## Al3P2As (P3m1)
PBE results
theoretical minimum vertical band gap: 2.321 eV

## FeCoNi (Amm2), +1.5% biaxial strain in the (001) plane
PBEsol results
total magnetic moment per atom: 1.59 μB per atom
experiment: unstrained Fe0.333Co0.333Ni0.333 (alloy, Fm-3m): saturation moment per atom 1.702 μB (5 K, SQUID magnetometry)

## K2NaWF6 (Fm-3m)
rSCAN results
D(E) averaged from about 0.2 eV below to about 0.2 eV above E_F: 1.645 states/eV per atom

## Mo3Se8W (Imm2, No. 44)
r2SCAN+rVV10 results
remark: doubtful
electron effective mass m*: 0.58 m₀